HSEsol run on alpha-ThC2 (C2/c) finished: lattice constant a = 6.715 Å, lattice constant b = 4.160 Å, lattice constant c = 6.677 Å, cell angle β = 102.88 degrees; vs experiment: a = 6.691, b = 4.231, c = 6.744 Å (monoclinic C2/c, powder, on the paper's own axes)
r2SCAN, corrected for spin-orbit coupling run on orthorhombic BiTaO4 finished: formation energy = -2.35 eV per atom
HSE06+D3 run on V2GeC (P63/mmc) (remark: the same as without the splitting, since it is a metal in HSE06+D3) finished: highest phonon at Γ with LO-TO splitting = 711 cm⁻¹
PBE0 run on EuB6 (Pm-3m) finished: isotropic shear modulus = 117 GPa, isotropic Young's modulus = 280 GPa, isotropic Poisson's ratio = 0.198, elastic constant C11 = 446 GPa, elastic constant C12 = 9.2 GPa, elastic constant C13 = 9.2 GPa; vs experiment: C11 415 GPa (single crystal, 200 K, ultrasonic), C12 42 GPa (single crystal, 200 K, ultrasonic)
revPBE+D3 run on dolomite CaMg(CO3)2 (R-3) finished: lattice constant a = 4.847 Å, lattice constant c = 15.993 Å; vs experiment: a = 4.84, c = 15.95 Å (dolomite)
GGA-PBEsol run on NiWO4 (P2/c) (remark: the highest polar mode's) finished: TO phonon at Γ = 808 cm⁻¹
BEEF-vdW run on Ni3TeO6 (R3) finished: longitudinal speed of sound = 6.29 km/s, transverse speed of sound = 3.34 km/s, Debye temperature = 501 K
r2SCANh run on rock-salt TmTe (Fm-3m), 4f electrons in the valence finished: lattice constant a = 6.328 Å; vs experiment: a = 6.354 Å (rocksalt)